Calculations on CuPbAlAs2 in Pmmm with LDA yield a cell length a of 3.548 Å, a cell length b of 4.965 Å, a lattice parameter c of 7.009 Å, a ρ_calc of 6.018 g/cm^3 and a mean nearest-neighbour distance of 2.589 Å.
Calculations on GePdPt3Si3 in Pm (under uniaxial strain of -2% in the [100] direction) with LDA yield a cell length a of 5.459 Å, a cell length b of 3.616 Å, a lattice parameter c of 5.989 Å, a ρ_calc of 11.92 g/cm^3, a mean nearest-neighbour distance of 2.412 Å and a minimum first-shell distance around Pt of 2.391 Å.
With PBEsol, we obtain for Cl3In in P-3m1 (under 12 GPa) a cell length a of 4.369 Å, a lattice parameter c of 4.946 Å, a ρ_calc of 4.492 g/cm^3, a mean nearest-neighbour distance of 2.556 Å and a d_avg (Cl site to first-shell neighbours) of 2.839 Å. In the lab, Cl3In (C2/m) at ambient pressure shows a density of 3.45 g/cm³.
With PBEsol, we obtain for AsNb in I4_1md (-2.4% equibiaxial strain in (001)) a cell length a of 3.358 Å, a lattice parameter c of 11.91 Å, a ρ_calc of 8.296 g/cm^3, a mean nearest-neighbour distance of 2.579 Å, a minimum first-shell distance around Nb of 2.579 Å and a longest Nb–X distance (X = first-shell neighbor) of 2.591 Å. When unstrained AsNb (I41md) is measured, a = 3.453, c = 11.672 Å. When unstrained AsNb (tetragonal, I41md) is measured, the density is 7.93 g/cm³.
With PBEsol, we obtain for GaLuO3 in C2/m a cell length a of 13.12 Å, a cell length b of 3.288 Å, a lattice parameter c of 6.082 Å, a ρ_calc of 7.549 g/cm^3, a mean nearest-neighbour distance of 1.909 Å and a conventional unit cell angle β of 101.1 deg. As measured, GaLuO3 (phase not stated) has a density of 8.8 g/cm³.
Calculations on Cu2MgS2Se in P3m1 (under 2 GPa) with PBE yield a cell length a of 3.822 Å, a lattice parameter c of 9.475 Å, a ρ_calc of 4.080 g/cm^3, a mean nearest-neighbour distance of 2.297 Å and a ⟨d⟩ from the Cu site to its 4 NNs of 2.314 Å.
Calculations on Ge4Pd3Pt in Pm (-3% equibiaxial strain in (001)) with PBEsol yield a cell length a of 5.548 Å, a cell length b of 3.511 Å, a lattice parameter c of 6.391 Å, a ρ_calc of 10.74 g/cm^3, a mean nearest-neighbour distance of 2.465 Å and a minimum first-shell distance around Pt of 2.465 Å.
Calculations on AsB2Ni5Zn2 in P4/mbm with PBE yield a cell length a of 8.712 Å and a lattice parameter c of 2.870 Å.
With r2SCAN, we obtain for O5TaV in P2_1/m (under 10 GPa) a cell length a of 3.831 Å, a cell length b of 3.664 Å, a lattice parameter c of 12.23 Å, a ρ_calc of 6.033 g/cm^3, a mean nearest-neighbour distance of 1.792 Å and a minimum first-shell distance around V of 1.600 Å.
Calculations on B4CoFe3 in Pm with PBE yield a cell length a of 3.971 Å, a cell length b of 2.970 Å, a lattice parameter c of 5.368 Å, a ρ_calc of 7.074 g/cm^3, a mean nearest-neighbour distance of 1.960 Å and a conventional unit cell angle β of 90.39 deg.
Calculations on ZnGeN2 in R3m (at 15 GPa) with PBEsol yield a cell length a of 3.102 Å, a lattice parameter c of 15.37 Å, a ρ_calc of 6.458 g/cm^3, a mean nearest-neighbour distance of 1.835 Å, a longest N–X distance (X = first-shell neighbor) of 2.001 Å and a volume change of -7.388 %.
Calculations on Ga2NP in P-4m2 with PBE yield a cell length a of 3.568 Å, a lattice parameter c of 5.019 Å, a ρ_calc of 4.794 g/cm^3 and a mean nearest-neighbour distance of 2.128 Å.
Calculations on Hg4Cr2As3I3 in Pm (spins ferromagnetic) with PBEsol yield a cell length a of 7.601 Å, a cell length b of 4.518 Å, a lattice parameter c of 10.52 Å, a ρ_calc of 6.952 g/cm^3, a mean nearest-neighbour distance of 2.571 Å and a conventional unit cell angle β of 91.73 deg.
With r2SCAN, we obtain for AsLiSe2 in Cc a cell length a of 12.47 Å, a cell length b of 5.583 Å, a lattice parameter c of 5.631 Å, a ρ_calc of 4.413 g/cm^3, a mean nearest-neighbour distance of 2.477 Å and a conventional unit cell angle β of 112.9 deg.
Calculations on Cu3Ge2Ni3 in R3m (under 3 GPa) with r2SCAN yield a cell length a of 4.012 Å, a lattice parameter c of 19.75 Å, a ρ_calc of 9.265 g/cm^3, a mean nearest-neighbour distance of 2.438 Å and a d_avg (Ge site to first-shell neighbours) of 2.563 Å.
With r2SCAN, we obtain for orthorhombic ZnSiN2 in Pna21 (+1.5% uniaxial strain along [100]) a cell length a of 5.316 Å, a cell length b of 6.224 Å, a lattice parameter c of 5.016 Å, a ρ_calc of 4.861 g/cm^3, a mean nearest-neighbour distance of 1.815 Å and a minimum first-shell distance around N of 1.736 Å. Experimentally, ZnSiN2 (Pna21) has a = 5.246, b = 6.28, c = 5.022 Å (powder XRD, on the paper's own axes).
Calculations on BMgNaO3 in C2/c (under uniaxial strain of +1% in the [100] direction) with PBE yield a cell length a of 5.108 Å, a cell length b of 8.854 Å, a lattice parameter c of 5.574 Å, a ρ_calc of 2.830 g/cm^3, a mean nearest-neighbour distance of 1.700 Å and a minimum first-shell distance around Mg of 2.089 Å. When BMgNaO3 (C2/c) is measured, a = 5.013, b = 8.801, c = 5.528 Å (295 K, powder X-ray diffraction, on the paper's own axes).
Calculations on GaNi2Ru in Fm-3m (under 8 GPa) with PBE yield a cell length a of 5.783 Å, a ρ_calc of 9.896 g/cm^3, a mean nearest-neighbour distance of 2.504 Å, a minimum first-shell distance around Ga of 2.504 Å, a longest Ga–X distance (X = first-shell neighbor) of 2.504 Å and a volume change of -3.811 %.
With PBEsol, we obtain for Ge2NiPd in Pmn2_1 (under uniaxial strain of -1.2% in the [010] direction) a cell length a of 3.542 Å, a cell length b of 5.470 Å, a lattice parameter c of 5.994 Å, a ρ_calc of 8.875 g/cm^3, a mean nearest-neighbour distance of 2.406 Å and a minimum first-shell distance around Ge of 2.394 Å.
With LDA, we obtain for Al2NP in P3m1 (at 1.5 GPa) a cell length a of 3.431 Å, a lattice parameter c of 17.08 Å, a ρ_calc of 2.830 g/cm^3 and a mean nearest-neighbour distance of 2.021 Å.
With PBEsol, we obtain for B1 CHf (under 5 GPa) a cell length a of 4.576 Å, a ρ_calc of 13.20 g/cm^3, a mean nearest-neighbour distance of 2.288 Å, a minimum first-shell distance around C of 2.288 Å, a longest C–X distance (X = first-shell neighbor) of 2.288 Å and a volume change of -1.866 %. Experiment gives CHf (Fm-3m) at ambient pressure a = 4.64 Å. Experiment gives CHf (fcc, Fm-3m) at ambient pressure a density of 12.76 g/cm³.
With PBE, we obtain for ordered Sn0.125Si0.375Ge0.5 in Amm2 (-3% equibiaxial strain in (001)) a cell length a of 3.939 Å, a cell length b of 7.894 Å, a lattice parameter c of 11.76 Å, a ρ_calc of 4.484 g/cm^3, a mean nearest-neighbour distance of 2.422 Å and a minimum first-shell distance around Ge of 2.369 Å.
Calculations on ordered W0.25Mo0.75Se0.5Te1.5 in P3m1 (+1.2% equibiaxial strain in (0001)) with r²SCAN+rVV10 yield a cell length a of 3.522 Å, a lattice parameter c of 27.68 Å, a ρ_calc of 7.790 g/cm^3, a mean nearest-neighbour distance of 2.671 Å, a minimum first-shell distance around Te of 2.717 Å and a longest Te–X distance (X = first-shell neighbor) of 2.724 Å.
Calculations on a two-dimensional crystal of BiSb5Se3Te6 (uniaxial Δa/a0 = +1.5%, with a the shortest lattice vector) with PBEsol yield a cell length a of 4.237 Å, a cell length b of 21.65 Å, a mean nearest-neighbour distance of 2.971 Å, a vertical height h between the lowest and highest atoms of 7.065 Å, a minimum first-shell distance around Se of 2.989 Å and a longest Se–X distance (X = first-shell neighbor) of 3.047 Å.